First-principles data

When Hf3SnO8 [P-43m] is calculated with r²SCAN, the calculated energy gap is 4.70 eV.

We ran GGA-PBEsol on tetragonal NiTiV [I4mm, no. 107] and found that its lowest zone-center optical phonon frequency (negative if imaginary) is 166.2 cm-1.

When tetragonal SeTe$_5$Zn$_6$ [P$\bar{4}$m2, no. 115] is calculated with HSE06 (remark: doubtful: it includes the strain energy of another functional's geometry), the E$_f$ is -0.64 eV/atom.

We ran HSE06 on tetragonal CuZn$_2$ [P4/nmm, no. 129] (fixed Ag$_2$Cu cell) and found that its electronic DOS in a window of about ±0.2 eV centered on the Fermi energy is 0.240 states/eV per atom.

We ran r²SCAN on orthorhombic CuRuY [Imma, no. 74] (-2% equibiaxial strain in (001)) and found that its maximum distance from Ru to its first-shell neighbors is 2.667 Å and its out-of-plane strain normal to (001) is 2.459 %.

When MgHgS2 [I-42d] is calculated with r2SCANh, the calculated energy gap is 2.29 eV.

We ran HSE06 on FrRuF6 [R-3m] and found that its magnetic moment per atom is 0.38 μB per atom.

When rhombohedral Mg$_2$Pb$_3$S$_4$Se [R3m, no. 160] is calculated with PET-OMAD-S (machine-learned potential), the lowest zone-center optical phonon frequency (negative if imaginary) is -25.92 cm-1.

When cubic F$_2$Sr is calculated with HSE06+BSE, the E$_b$^exc of the direct-exciton ground state is 1.359 eV, the excitation energy of the lowest-lying bright excitonic state is 7.814 eV and the n at 589 nm including e–h interaction is 1.565. Measurements on it find a refractive index of 1.442 (C1, at 589 nm).

We ran HSE06 on orthorhombic InTe$_2$Y [Amm2, no. 38] and found that its V/N is 28.7 Å³ per atom.

We ran LDA on Ca2AlTaO6 [Fm-3m] and found that its harmonic mean of the directional hole effective masses is 1.095 mₑ.

We ran LDA on CrAl2Ga2 [Fmmm] and found that its largest normal-mode wavenumber at the simulation cell's Brillouin-zone center is 438.1 cm-1, its G$_{VRH}$ is 76.10 GPa, its E$_{VRH}$ is 183.3 GPa, its Poisson's ratio from the Hill-averaged bulk and shear moduli is 0.204, its longitudinal wave velocity of the polycrystalline aggregate is 6.559 km/s and its aggregate shear-wave velocity V$_S$ is 3.998 km/s.

When tetragonal AsAu [P4/nmm, no. 129] (fixed InAs cell) is calculated with r2SCAN+rVV10 (remark: without LO-TO splitting), the highest-frequency Γ mode without LO–TO splitting is 168 cm-1.

We ran TM on cubic HfLiPbRh [F$\bar{4}$3m, no. 216] and found that its conduction-band effective mass is 2.26 mₑ.

We ran LDA on isoferroplatinum (FePt$_3$) (remark: not the ground state) and found that its electronic DOS in a window of about ±0.2 eV centered on the Fermi energy is 1.282 states/eV per atom, its ⟨v$_F$⟩ is 3.017 10⁵ m/s, its spin polarisation near the Fermi level is -41.77 % and its maximum atom-resolved spin moment is 3.125 μB. In experiments on it, the ordered moment is 3.3 μB (for Fe, neutron diffraction).

When rhombohedral Mg$_3$S$_3$SeZn [R3m, no. 160] (+1.5% equibiaxial strain in (11$\bar{2}$0)) is calculated with r²SCAN, the lowest zone-center optical phonon frequency (negative if imaginary) is 45.06 cm-1, the average high-frequency dielectric constant is 4.287 and the zero-frequency electronic refractive index (directional average) is 2.071.